Simulation summary

When magnesia (P3m1) is calculated with PET-MAD-S 1.6 (machine-learned potential), the atomic volume is 11.9 Å³ per atom. In the lab, MgO (Fm-3m) shows a volume of 9.34 Å³/atom (diffraction).
When Al₂NP (Pmc2₁) (under biaxial strain of -3% in the (010) plane) is calculated with PBEsol, the atomic volume is 14.2 Å³ per atom.
We ran PBEsol on Li3Cl2At (Imm2) and found that its atomic volume is 24.3 Å³ per atom.
When InSiCN (P3m1) is calculated with PET-OMat-S (machine-learned potential), the atomic volume is 12.9 Å³ per atom.
When BaZrWO6 (P312) is calculated with r²SCAN+rVV10, the atomic volume is 15.7 Å³ per atom.
We ran r2SCAN on Li₂BiSbTe₄ (P2/m) and found that its atomic volume is 29.3 Å³ per atom.
We ran HSE06 on ScCuSe₂ (P-42₁m) and found that its atomic volume is 20.3 Å³ per atom.
When Hf₂Co (I4/mcm) is calculated with PET-OMat-S (machine-learned potential), the atomic volume is 18.0 Å³ per atom.
When HfNbP₂ (R3m) is calculated with PBEsol, the atomic volume is 16.6 Å³ per atom.
When NaLi₂BiI₆ (R3) (under biaxial strain of +3% in the (0001) plane) is calculated with PBEsol, the atomic volume is 35.5 Å³ per atom.
We ran LDA on Sb4Se4TeS (P2/m) and found that its atomic volume is 25.9 Å³ per atom.
We ran r²SCAN-L on Cs2NaAsBrCl5 (I4mm) and found that its atomic volume is 29.4 Å³ per atom.
When BaSrPdAg (Amm2) is calculated with OFR2, the atomic volume is 30.2 Å³ per atom.
When Ag₅Pt (Pmmm) is calculated with r2SCAN, the atomic volume is 16.8 Å³ per atom.
We ran PET-OMAD-S (machine-learned potential) on nickel diarsenide (C2/c) and found that its atomic volume is 17.1 Å³ per atom. Experiment gives NiAs2 (Pnnm) a volume of 16.29 Å³/atom (diffraction).
When IrCu₂Al₃ (P-3m1) is calculated with mBEEF, the atomic volume is 13.0 Å³ per atom.